Calculated properties

## ZnS (space group P3m1)
HSEsol results
calculated electronic band gap: 3.25 eV
experimental value: ZnS (β (cubic)): band gap 3.6 eV (direct)

## Cu₂SnSTeSe (space group P2₁, monoclinic)
LDA results
remark: doubtful: it includes the strain energy of another functional's geometry
alloy formation enthalpy from the Cmc21 parent compounds Cu$_2$SnSSe$_2$ and Cu$_2$SnSTe$_2$: 3.643 meV atom⁻¹

## AlSiTe$_3$ (space group C2/m)
rVV10 results
electron effective mass m*: 0.41 m₀

## RbAu (space group Fm$\bar{3}$m)
PBEsol results
V/N: 40.5 Å^3/atom
experimental value: RbAu (Pm-3m): volume 34.41 Å³/atom (293 K, diffraction)

## Cu$_3$S$_2$Se (space group R3m)
SevenNet-0 (machine-learned potential) results
ΔE$_f$: -0.17 eV atom⁻¹

## HfVF$_6$ (space group Fm$\bar{3}$m)
LAK results
magnetization M: 0.38 μB/atom

## SrScSn (space group P4/nmm)
GAM results
remark: doubtful: it relaxed to a cell whose proportions differ from the given one's by over 8%
V/N: 32.8 Å^3/atom

## L12 PtCu$_3$
HSE06 results
remark: doubtful: it includes the strain energy of another functional's geometry
ΔE$_f$: -0.19 eV atom⁻¹
experimental value: formation enthalpy -43.2 kJ/mol

## SnS2 (space group R-3m), +3% uniaxial strain along [1-100]
rVV10 results
calculated electronic band gap: 0.77 eV
experimental value: unstrained SnS2 (2H polytype, hexagonal layered, P-3m1): band gap 2.25 eV (single crystal, 300 K, FTIR optical absorption)

## Au2PdIn (space group I-4m2)
r²SCAN results
remark: doubtful
average band velocity magnitude at E$_F$: 9.362 10⁵ m/s

## cubic LuH$_2$
vdW-DF2 results
mean density of states in a window of roughly ±0.2 eV centred on E$_F$: 0.213 states/eV per atom
average band velocity magnitude at E$_F$: 6.687 10⁵ m/s
ħω_p (directional average): 4.816 eV
direction-averaged ρλ: 14.55 10⁻¹⁶ Ω m²

## Hg3Te2Cl2 (space group I213)
HSE06 results
calculated electronic band gap: 2.95 eV
experimental value: band gap 3.0 eV

## NbWMo$_3$ (space group Cmcm)
HSE06 results
ΔE$_f$: -0.10 eV atom⁻¹

## Y$_2$HfN$_3$ (space group P$\bar{3}$m1)
PBEsol results
remark: doubtful: two programs disagree under PBEsol
ΔE$_f$: -1.90 eV atom⁻¹

## TiAlAg2 (space group Cmcm)
PET-OMat-S (machine-learned potential) results
polycrystalline shear modulus in the Voigt-Reuss-Hill approximation: 40.87 GPa
E$_{Hill}$: 108.5 GPa
maximum zone-centre vibrational frequency of the computational cell: 274.4 1/cm
Hill-averaged Poisson ratio: 0.327
aggregate compressional wave velocity V$_P$: 4.721 km s⁻¹
aggregate shear-wave velocity V$_S$: 2.395 km s⁻¹

## K$_2$CdSiO$_4$ (space group I$\bar{4}$)
LDA results
ΔE$_f$: -2.31 eV atom⁻¹

## VTe$_2$ (space group P$\bar{3}$m1)
r2SCAN+rVV10 results
remark: without LO-TO splitting
ω$_{max}$(Γ): 262 1/cm

## SrCaLa$_4$In$_2$N$_2$ (space group I4/mmm), +3.6% strain along the [110] axis, no transverse cell relaxation
PBEsol results
remark: doubtful: the average over energy may be far from the value at the Fermi level itself, and can even change the other way
mean density of states in a window of roughly ±0.2 eV centred on E$_F$: 0.544 states/eV per atom

## MoNi$_5$ (space group Cmmm), at a pressure of 8 GPa
LDA results
mean density of states in a window of roughly ±0.2 eV centred on E$_F$: 0.832 states/eV per atom

## SeOF2 (space group P1)
HSE06+D3(BJ) results
remark: without LO-TO splitting
ω$_{max}$(Γ): 1042 1/cm

## AlAgCu$_2$ (space group P4mm)
vdW-DF2 results
V/N: 15.2 Å^3/atom

## Be2Hg2STe3 (space group Pmm2)
GW (G₀W₀@PBE) results
calculated electronic band gap: 0.65 eV

## thortveitite-type In$_2$Ge$_2$O$_7$ (space group C2/m), biaxial ε$_∥$ = +1%, (001) plane
r²SCAN results
remark: without LO-TO splitting
ω$_{max}$(Γ): 1011 1/cm

## RbLiCl2 (space group P4/nmm)
PBEsol results
electron effective mass m*: 0.42 m₀

## wurtzite BN, +1.2% uniaxial strain parallel to [11$\bar{2}$0]
r²SCAN results
average transverse strain: -0.110 %

## PdGa$_7$ (space group Fm$\bar{3}$m)
TPSS results
V/N: 16.7 Å^3/atom

## CSbO$_3$ (space group R$\bar{3}$m)
r2SCAN+D3(BJ) results
maximum zone-centre vibrational frequency of the computational cell: 1506 1/cm

## MoNi$_2$Al (space group P6$_3$/mmc)
SevenNet-0 (machine-learned potential) results
elastic constant C$_{44}$: 44.02 GPa
Hill-averaged Poisson ratio: 0.381
aggregate compressional wave velocity V$_P$: 5.449 km s⁻¹
aggregate shear-wave velocity V$_S$: 2.392 km s⁻¹
Debye temperature from elastic constants: 339.6 K

## Ga$_4$PBiSb$_2$ (space group R3m)
HSE06 results
remark: doubtful: it includes the strain energy of another functional's geometry
ΔE$_f$: -0.19 eV atom⁻¹

## NiZn$_2$ (space group P$\bar{3}$m1)
PBEsol results
wavenumber of the lowest-lying optical phonon at the Brillouin zone centre (negative if imaginary): 95.10 1/cm

## HfTaNbC$_2$ (space group Imm2)
PBEsol results
ΔE$_f$: -0.74 eV atom⁻¹

## 2H-WSe$_2$ (space group P6$_3$/mmc), biaxial ε$_∥$ = +1.5%, (0001) plane
GFN1-xTB (tight binding) results
remark: without LO-TO splitting
ω$_{max}$(Γ): 305 1/cm
experimental value: unstrained WSe2 (P63/mmc): highest zone-centre phonon 310 cm⁻¹ (resonant Raman scattering)